First-principles data

Formula	Symmetry	Case	Theory	Remark	Atomic volume [Å^3/atom]	experiment
Ga6PAs5	Cm	-1% biaxial strain in the (010) plane	DFT (r2SCAN)	-	22	-
AlBiH6	Fm-3m, No. 225	-	DFT (r2SCAN)	-	14	-
ordered Cd2Ge0.5Si0.5O4	P2/m, No. 10	(010) biaxial strain, ε = +2.4%	DFT-PBEsol	-	12	-
Cd2BaP2	P-3m1, No. 164	(11-20) biaxial strain, ε = -3%	PET-OMAD-S (machine-learned potential)	-	24	-
Ga3ZnTi2	Cmmm, No. 65	[100] axis strained uniaxially by -1.5%	hybrid DFT (HSE06)	-	15	-
AgAu	I41/amd, No. 141	optimized from an orthorhombic Fddd starting geometry	DFT (r2SCAN)	-	17	-
NiK3O2	P42/mnm, No. 136	-	mBEEF	-	22	NiK3O2 (P41212): volume = 21.34 Å³/atom (diffraction)
Ir3FeHf4	I4/mmm, No. 139	-	SevenNet-0 (machine-learned potential)	-	17	-
Mg4Rh2NiAu	R-3m	-	DFT-PBEsol	-	15	-
La2Cu2PbSn	P-6m2	+1.6% biaxial strain in the (0001) plane	DFT (LDA)	-	24	-
InZn5Sc6	Cmmm, No. 65	-	DFT (LDA)	-	18	-
Mo5Al	Cmmm, No. 65	(010) biaxial strain, ε = -0.75%	hybrid DFT (HSE06)	-	15	-
XeF4	I4/m, No. 87	at 4 GPa	r²SCAN+D3(BJ)-ATM	-	14	-
ordered Ge0.75Sn0.25S0.75Te0.25	Amm2, No. 38	-	DFT (r2SCAN)	-	24	-
ordered Ta0.25Nb0.75S2	Imm2, No. 44	at 1.5 GPa	rev-vdW-DF2	-	18	-
Ag6SrAs2	P4/mmm, No. 123	at 3 GPa	DFT (LDA)	-	18	-
TlInAl2Po4	I422	-	DFT (r2SCAN)	-	34	-
ZnSnMg2O4	P2/m, No. 10	at 4 GPa	hybrid DFT (HSE06)	-	11	-
CaRb2Se2O8	R-3m, No. 166	(0001) biaxial strain, ε = -1.5%	DFT-PBEsol	-	15	-
Ni2CoFeMn2	P3m1, No. 156	-	PET-OMat-S (machine-learned potential)	-	12	-
EuLi2GeS4	I-42m, No. 121	(100) biaxial strain, ε = +0.75%	DFT-PBEsol	-	20	-
FeCoNi2	I4/mmm	-2.4% biaxial strain in the (001) plane	DFT-PBEsol	-	10	-
LiNbO3-type TiMgO3	R3c, No. 161	(0001) biaxial strain, ε = +1%	rigid-ion Morse (force field)	-	10	unstrained TiMgO3 (R-3): volume = 10.26 Å³/atom (diffraction)
ordered Mg0.2Hg0.8S0.4Se0.6	R3m, No. 160	(0001) biaxial strain, ε = -2.25%	DFT-PBEsol	-	26	-
Sn2In3Ag4Sb	P3m1, No. 156	-	DFT-PBEsol	-	23	-
AuIn2	Fm-3m	-	hybrid DFT (HSE06)	-	24	volume = 22.91 Å³/atom (diffraction)
Cr3Au5	Cmmm	at 6 GPa	PET-OMat-S (machine-learned potential)	not the ground state	16	-
AlSF	P-1, No. 2	-	rev-vdW-DF2	-	17	-
211 MAX phase AlTi2C	-	[0001] axis strained uniaxially by -2%	DFT (r2SCAN)	-	14	-
TiY2N3	Cmmm, No. 65	-	MACE-MPA-0 (machine-learned potential)	-	13	-
fluorite TiO2	Fm-3m, No. 225	-	DFT-PBEsol	-	9	TiO2 (P42/mnm): volume = 10.41 Å³/atom (diffraction)
ordered Cd0.4Zn0.6Te0.1S0.3Se0.6	Pm, No. 6	-	MACE-MPA-0 (machine-learned potential)	-	26	-